Simulation summary

Q: What does GGA-PBEsol give for GeSb2Se4 (I-4m2) (at 1.5 GPa)?
A: The volume per atom is 24.8 Å3/atom.

Q: What does MACE-MPA-0+D3(BJ) (machine-learned potential) give for zircon-type LuPO4 (I41/amd)?
A: The volume per atom is 11.4 Å3/atom.
Experimentally, it has a volume of 11.45 Å³/atom (diffraction).